Simulation summary

At the PBE level, HfZr4C2N3 (Cm) (-2.4% biaxial strain in the (001) plane) shows a longest C–X distance (X = first-shell neighbor) of 2.334 Å and a (001) out-of-plane strain of 1.335 %.
According to PET-OMAD-S+D3(BJ) (machine-learned potential), W4S7Te (P3m1) (+3% uniaxial strain along [11-20]) has an energy difference ΔE with respect to the unstrained lattice of 10.26 meV per atom and a tension-positive uniaxial stress of 6.236 GPa.
According to PBEsol, TaSiC2 (P3m1) (-2.4% biaxial strain in the (0001) plane) has a density of states N(E) averaged over approximately EF ± 0.4 eV of 0.308 states/eV per atom, an energy difference ΔE with respect to the unstrained lattice of 20.20 meV per atom and an average in-plane stress (tensile positive) of -11.29 GPa.
According to PBEsol, GaAlO3 (R32) (-1.2% biaxial strain in the (11-20) plane) has a lattice parameter c of 26.21 Å, a mass density of 5.335 g cm⁻³, a mean NN distance of 1.874 Å, a distance from gallium to the closest atom in its first coordination shell of 1.886 Å, a longest Ga–X distance (X = first-shell neighbor) of 2.082 Å and a (11-20) out-of-plane strain of 0.853 %.
Experimentally, K2TiCl6 (Fm-3m) has a volume of 26.08 Å³/atom (diffraction). At the PBEsol level, vacancy-ordered double perovskite K2TiCl6 shows an atomic volume of 25 Å^3/atom.
At the SevenNet-l3i5+D3(BJ) (machine-learned potential) level, AlYSc2O6 (R32) shows a ΔHf of -3.3 eV atom⁻¹.
Experimentally, As (R-3m) has a bulk modulus of 63.1 GPa (298 K). At the PBE+D3 level, As (C2/m) shows a bulk modulus K of 81 GPa.
At the MACE-MPA-0 (machine-learned potential) level, MnRuNiGe (F-43m) shows a bulk modulus K of 203 GPa.
Measurements on unstrained Bi2S3 (orthorhombic, Pnma) find a band gap of 1.3 eV. At the GW (G0W0@PBE) level, Bi2S3 (R-3m) (+0.75% biaxial strain in the (0001) plane) shows a computed energy band gap of 1.0 eV.
According to PBEsol, MnHfSi (Cmcm) has a net magnetization of 0.4 μB/atom.
According to LDA, ScY3O6 (R3) (remark: doubtful: it includes the strain energy of another functional's geometry) has a ΔHf of -4.0 eV atom⁻¹.
At the HSE06+D3(BJ) level, RbNaPb2Cl6 (P4/mmm) shows a computed energy band gap of 2.4 eV.
At the PBE level, rhombohedral LaMnO3 (spins alternating (0001) planes) shows a net magnetization of 0.2 μB/atom.
According to r²SCAN, Ge2Si (I-4m2) (-1% biaxial strain in the (001) plane) has a lowest zone-center optical phonon frequency (negative if imaginary) of 87.60 cm-1.
According to HSE03, a 2D sheet of MoSe2 (+1% uniaxial strain along a shortest lattice vector) has a computed minimum direct energy gap of 1.698 eV.
According to PBEsol, T2-MgAl2C2 has a me* of 0.36 m_0.
At the PBE level, Ni5Au2 (C2/m) shows a density of states N(E) averaged over approximately EF ± 0.2 eV of 1.711 states/eV per atom, a DOS spin polarization near EF of -77.67 % and a max. atomic spin moment ms of 0.552 μ_B.
Experimentally, FeCr2O4 (Fd-3m) has a volume of 10.50 Å³/atom (diffraction). At the PET-OMat-S (machine-learned potential) level, FeCr2O4 (Fd-3m) shows an atomic volume of 11 Å^3/atom.
In the lab, CuCr2O4 (I41/amd) shows a formation enthalpy of -1293 kJ/mol (298 K). At the rSCAN level, CuCr2O4 (Fd-3m) (remark: doubtful: it includes the strain energy of another functional's geometry) shows a ΔHf of -2.0 eV atom⁻¹.
According to PBEsol, ZnTiO3 (R-3c) (remark: doubtful) has a me* of 1.06 m_0.
According to PBE, Ba3C (P63/mcm) (-0.5% biaxial strain in the (0001) plane) has an a of 7.740 Å, a lattice parameter c of 7.372 Å, a mass density of 3.682 g cm⁻³, a mean NN distance of 2.815 Å, a distance from barium to the closest atom in its first coordination shell of 2.815 Å and a longest Ba–X distance (X = first-shell neighbor) of 2.815 Å.
According to SevenNet-l3i5 (machine-learned potential), ZrTi3Si8 (Cm) has a ΔHf of -0.6 eV atom⁻¹.
According to PBEsol, WReSe4 (P-6m2) (remark: doubtful: it includes the strain energy of another functional's geometry) has a ΔHf of -0.3 eV atom⁻¹.
At the PBE level, CsTiCl3 (P63/mmc) (-1% biaxial strain in the (0001) plane) shows a (0001) out-of-plane strain of 0.385 %.